Simulation summary

- BaTe$_{4}$O$_{9}$ (space group C2/c, monoclinic): DFT-LDA average volume per atom 16 A^3/atom; vs experiment: volume 16.88 Å³/atom (293 K, diffraction)